DFT results

Ca4H12Rh3 in Im-3m, No. 229 / r2SCAN (remark: metallic, and in good metals electrons carry most of the heat) / ratio of bulk to shear moduli (K/G): 1.79 / longitudinal acoustic velocity: 5.95 km s⁻¹ / transverse sound velocity: 3.37 km s⁻¹ / average sound velocity: 3.75 km s⁻¹ / Debye temperature: 517 K / lower limit of lattice thermal conductivity: 1.5 W/(m·K)
Sc3SiN in Pm-3m / r2SCAN (remark: metallic, and in good metals electrons carry most of the heat) / ratio of bulk to shear moduli (K/G): 1.36 / longitudinal acoustic velocity: 8.27 km s⁻¹ / transverse sound velocity: 5.04 km s⁻¹ / average sound velocity: 5.56 km s⁻¹ / Debye temperature: 654 K / lower limit of lattice thermal conductivity: 1.6 W/(m·K)
AgCoO4P in P-1, No. 2 / r2SCAN+U / ratio of bulk to shear moduli (K/G): 2.70 / longitudinal acoustic velocity: 5.09 km s⁻¹ / transverse sound velocity: 2.53 km s⁻¹ / average sound velocity: 2.84 km s⁻¹ / Debye temperature: 373 K / lower limit of lattice thermal conductivity: 1.1 W/(m·K)
FO3VZn in P2_1/m, No. 11 / r2SCAN / ratio of bulk to shear moduli (K/G): 3.05 / longitudinal acoustic velocity: 6.33 km s⁻¹ / transverse sound velocity: 3.02 km s⁻¹ / average sound velocity: 3.40 km s⁻¹ / Debye temperature: 456 K / lower limit of lattice thermal conductivity: 1.4 W/(m·K)
Nb2RhS6 in C2/m, No. 12 / r2SCAN+rVV10 (remark: metallic, and in good metals electrons carry most of the heat) / ratio of bulk to shear moduli (K/G): 1.62 / longitudinal acoustic velocity: 4.40 km s⁻¹ / transverse sound velocity: 2.56 km s⁻¹ / average sound velocity: 2.84 km s⁻¹ / Debye temperature: 316 K / lower limit of lattice thermal conductivity: 0.74 W/(m·K)
SiY2Zn in P2_1/m, No. 11 / r2SCAN (remark: metallic, and in good metals electrons carry most of the heat) / ratio of bulk to shear moduli (K/G): 1.54 / longitudinal acoustic velocity: 5.38 km s⁻¹ / transverse sound velocity: 3.18 km s⁻¹ / average sound velocity: 3.52 km s⁻¹ / Debye temperature: 369 K / lower limit of lattice thermal conductivity: 0.81 W/(m·K)
Cu2InS3 in Cc, No. 9 / r2SCAN (remark: metallic, and in good metals electrons carry most of the heat) / ratio of bulk to shear moduli (K/G): 3.12 / longitudinal acoustic velocity: 4.86 km s⁻¹ / transverse sound velocity: 2.30 km s⁻¹ / average sound velocity: 2.59 km s⁻¹ / Debye temperature: 285 K / lower limit of lattice thermal conductivity: 0.72 W/(m·K)
AlFeMnV in F-43m, No. 216 / r2SCAN (remark: metallic, and in good metals electrons carry most of the heat) / ratio of bulk to shear moduli (K/G): 2.08 / longitudinal acoustic velocity: 5.67 km s⁻¹ / transverse sound velocity: 3.07 km s⁻¹ / average sound velocity: 3.42 km s⁻¹ / Debye temperature: 430 K / lower limit of lattice thermal conductivity: 1.2 W/(m·K)
ε-Al8Fe5 / r2SCAN (remark: metallic, and in good metals electrons carry most of the heat) / ratio of bulk to shear moduli (K/G): 2.41 / longitudinal acoustic velocity: 6.55 km s⁻¹ / transverse sound velocity: 3.39 km s⁻¹ / average sound velocity: 3.79 km s⁻¹ / Debye temperature: 479 K / lower limit of lattice thermal conductivity: 1.3 W/(m·K)
CaGeLaZn in F-43m, No. 216 / r2SCAN (remark: metallic, and in good metals electrons carry most of the heat) / ratio of bulk to shear moduli (K/G): 1.75 / longitudinal acoustic velocity: 4.19 km s⁻¹ / transverse sound velocity: 2.38 km s⁻¹ / average sound velocity: 2.65 km s⁻¹ / Debye temperature: 269 K / lower limit of lattice thermal conductivity: 0.58 W/(m·K)
Fe3Hf4Zn in P4/mmm, No. 123 / r2SCAN (remark: metallic, and in good metals electrons carry most of the heat) / ratio of bulk to shear moduli (K/G): 1.99 / longitudinal acoustic velocity: 4.35 km s⁻¹ / transverse sound velocity: 2.38 km s⁻¹ / average sound velocity: 2.66 km s⁻¹ / Debye temperature: 313 K / lower limit of lattice thermal conductivity: 0.79 W/(m·K)
As5La8Si in I-4, No. 82 / r2SCAN+rVV10 (remark: metallic, and in good metals electrons carry most of the heat) / ratio of bulk to shear moduli (K/G): 2.01 / longitudinal acoustic velocity: 4.12 km s⁻¹ / transverse sound velocity: 2.25 km s⁻¹ / average sound velocity: 2.51 km s⁻¹ / Debye temperature: 247 K / lower limit of lattice thermal conductivity: 0.52 W/(m·K)
βII-FeLi2O4Si / r2SCAN+U / ratio of bulk to shear moduli (K/G): 2.03 / longitudinal acoustic velocity: 7.04 km s⁻¹ / transverse sound velocity: 3.84 km s⁻¹ / average sound velocity: 4.28 km s⁻¹ / Debye temperature: 587 K / lower limit of lattice thermal conductivity: 1.7 W/(m·K)
AlAuNbTi in Pmmm, No. 47 / r2SCAN (remark: metallic, and in good metals electrons carry most of the heat) / ratio of bulk to shear moduli (K/G): 3.07 / longitudinal acoustic velocity: 4.91 km s⁻¹ / transverse sound velocity: 2.34 km s⁻¹ / average sound velocity: 2.63 km s⁻¹ / Debye temperature: 307 K / lower limit of lattice thermal conductivity: 0.82 W/(m·K)
MnSe4Te in C2/m, No. 12 / r2SCAN+rVV10 (remark: metallic, and in good metals electrons carry most of the heat) / ratio of bulk to shear moduli (K/G): 2.09 / longitudinal acoustic velocity: 3.14 km s⁻¹ / transverse sound velocity: 1.69 km s⁻¹ / average sound velocity: 1.89 km s⁻¹ / Debye temperature: 194 K / lower limit of lattice thermal conductivity: 0.43 W/(m·K)
MgO3Ti perovskite in Pnma, No. 62 / r2SCAN / ratio of bulk to shear moduli (K/G): 1.71 / longitudinal acoustic velocity: 9.38 km s⁻¹ / transverse sound velocity: 5.38 km s⁻¹ / average sound velocity: 5.97 km s⁻¹ / Debye temperature: 830 K / lower limit of lattice thermal conductivity: 2.4 W/(m·K); vs measured: MgO3Ti (R-3): Debye temperature = 687 K (from elastic constants, from the density and sound velocities measured by Liebermann); MgO3Ti (ilmenite structure, R-3): longitudinal speed of sound = 8.38 km/s (polycrystal), transverse speed of sound = 4.49 km/s (polycrystal)
HfNZr4 in C2/c, No. 15 / r2SCAN (remark: metallic, and in good metals electrons carry most of the heat) / ratio of bulk to shear moduli (K/G): 1.99 / longitudinal acoustic velocity: 5.11 km s⁻¹ / transverse sound velocity: 2.80 km s⁻¹ / average sound velocity: 3.12 km s⁻¹ / Debye temperature: 343 K / lower limit of lattice thermal conductivity: 0.81 W/(m·K)
Y3IrAl3SnSi in P-6 / r2SCAN (remark: metallic, and in good metals electrons carry most of the heat) / ratio of bulk to shear moduli (K/G): 1.39 / longitudinal acoustic velocity: 5.54 km s⁻¹ / transverse sound velocity: 3.36 km s⁻¹ / average sound velocity: 3.71 km s⁻¹ / Debye temperature: 403 K / lower limit of lattice thermal conductivity: 0.91 W/(m·K)
Al3Cu2NiSc2Y in Amm2, No. 38 / r2SCAN (remark: metallic, and in good metals electrons carry most of the heat) / ratio of bulk to shear moduli (K/G): 2.14 / longitudinal acoustic velocity: 5.83 km s⁻¹ / transverse sound velocity: 3.13 km s⁻¹ / average sound velocity: 3.50 km s⁻¹ / Debye temperature: 403 K / lower limit of lattice thermal conductivity: 1.0 W/(m·K)
Bi2CHf3 in Immm, No. 71 / r2SCAN+rVV10 (remark: metallic, and in good metals electrons carry most of the heat) / ratio of bulk to shear moduli (K/G): 1.65 / longitudinal acoustic velocity: 3.00 km s⁻¹ / transverse sound velocity: 1.74 km s⁻¹ / average sound velocity: 1.93 km s⁻¹ / Debye temperature: 204 K / lower limit of lattice thermal conductivity: 0.45 W/(m·K)
O7PbTi3 in P2_1/m, No. 11 / r2SCAN / ratio of bulk to shear moduli (K/G): 2.06 / longitudinal acoustic velocity: 6.58 km s⁻¹ / transverse sound velocity: 3.57 km s⁻¹ / average sound velocity: 3.99 km s⁻¹ / Debye temperature: 516 K / lower limit of lattice thermal conductivity: 1.4 W/(m·K)
AgGa5Te8 in P-42m, No. 111 / r2SCAN+rVV10 / ratio of bulk to shear moduli (K/G): 1.95 / longitudinal acoustic velocity: 3.24 km s⁻¹ / transverse sound velocity: 1.79 km s⁻¹ / average sound velocity: 1.99 km s⁻¹ / Debye temperature: 190 K / lower limit of lattice thermal conductivity: 0.39 W/(m·K)
IrLuSi in Pnma, No. 62 / r2SCAN (remark: metallic, and in good metals electrons carry most of the heat) / ratio of bulk to shear moduli (K/G): 1.82 / longitudinal acoustic velocity: 4.76 km s⁻¹ / transverse sound velocity: 2.68 km s⁻¹ / average sound velocity: 2.98 km s⁻¹ / Debye temperature: 345 K / lower limit of lattice thermal conductivity: 0.85 W/(m·K)
B2H10In2N2O18P4 in P-1, No. 2 / r2SCAN / ratio of bulk to shear moduli (K/G): 1.94 / longitudinal acoustic velocity: 5.88 km s⁻¹ / transverse sound velocity: 3.25 km s⁻¹ / average sound velocity: 3.62 km s⁻¹ / Debye temperature: 502 K / lower limit of lattice thermal conductivity: 1.5 W/(m·K)